zincblende HgTe (+1% [111] uniaxial strain) was studied in rSCAN, where its volume equals 35.9 Å³/atom. Measurements on unstrained HgTe (F-43m) find a volume of 33.50 Å³/atom (diffraction).
TiVC [I41md, #109] was studied in PBEsol, where its phonon-limited resistivity at 300 K equals 56.0 μΩ cm.
Within PET-MAD-S 1.6 (machine-learned potential), Hf2CSe [R-3m] is found to have a volume of 16.0 Å³/atom.
Within rVV10, Ge3Sb2SeTe5 [R3m] is found to have an elastic constant C33 of 39.05 GPa, an elastic constant C44 of 24.23 GPa and a Poisson's ratio (Hill average) of 0.268.
Within rVV10, CaInSCl [R3m, #160] is found to have an energy of formation of -1.71 eV/atom.
Within PET-MAD-S 1.6 (machine-learned potential), PbGe9Si2 [P3m1, #156] is found to have a volume of 23.8 Å³/atom.
Ba4NiPt [P2/m] was studied in MGGAC, where its density of states within about 0.4 eV of the Fermi level equals 0.689 states/eV per atom.
Within PBEsol, TiAl2 [Cmcm, #63] (in the MoAl2 lattice) is found to have a phonon-limited resistivity at 300 K of 21.7 μΩ cm.
ordered Zr0.5Ti0.5Se1.5Te0.5 [P3m1, #156] was studied in LDA, where its density of states within about 0.2 eV of the Fermi level equals 0.257 states/eV per atom.
Within r²SCAN+D4, ZnAlBO4 [I-4] (+1.6% biaxial strain in the (001) plane, other dimensions held) is found to have a lowest optical phonon at the zone centre (negative if imaginary) of 177.3 cm⁻¹, a mean electronic relative permittivity of 2.981, a long-wavelength refractive index (mean over directions) of 1.726 and a birefringence (extraordinary less ordinary index) of -0.011.
SnHf3CGe3 [P3m1, #156] was studied in MS-B86bl, where its energy of formation equals 0.53 eV/atom.
MgZn2Te3 [P-4m2, #115] was studied in HSE06, where its computed band gap equals 2.45 eV.
Within PET-OMat-S (machine-learned potential), Heusler NbCo2Al [Fm-3m] (+1.5% shear strain between [001] and [110]) is found to have an energy relative to the unstrained cell of 1.005 meV/atom and a shear stress of 1.612 GPa.
Within PET-MAD-S 1.6 (machine-learned potential), Cu3In [Pm-3m, #221] is found to have a volume of 13.8 Å³/atom.
ordered AlP0.125As0.625Sb0.25 [R3m, #160] was studied in PBEsol, where its volume equals 24.0 Å³/atom.
Within HSE06, Ba2PSbO6 [Fm-3m, #225] is found to have a computed band gap of 2.74 eV.
MgHg2Se2Te [Cmc21, #36] was studied in PBEsol0, where its computed smallest direct gap equals 0.927 eV.
B12SiC [R3m, #160] was studied in PET-OMat-S (machine-learned potential), where its volume equals 8.1 Å³/atom.
ScPtZn [I4mm, #107] was studied in PBEsol, where its density of states within about 0.2 eV of the Fermi level equals 0.369 states/eV per atom, its mean Fermi velocity equals 4.749 10⁵ m/s, its shear modulus (Hill average) equals 45.53 GPa, its Young's modulus (Hill average) equals 122.8 GPa, its elastic constant C11 equals 160.8 GPa and its elastic constant C12 equals 132.1 GPa.
KBaHgBi [F-43m, #216] was studied in PBEsol (remark: doubtful), where its static permittivity equals 32.5.
Within MACE-MPA-0 (machine-learned potential), K2H6GeO6 [R-3, #148] is found to have a lowest optical phonon at the zone centre (negative if imaginary) of 86.08 cm⁻¹.
Within LAK, ordered BeSnP1.5Sb0.5 [C2, #5] (remark: doubtful: it includes the strain energy of another functional's geometry) is found to have an energy of formation of -0.16 eV/atom.
Within optPBE-vdW, VRuCoPt [P-1, #2] is found to have a density of states within about 0.4 eV of the Fermi level of 0.935 states/eV per atom.
Al4Sb3As [P-43m] was studied in r2SCAN, where its mean electron mass equals 0.19 m_e.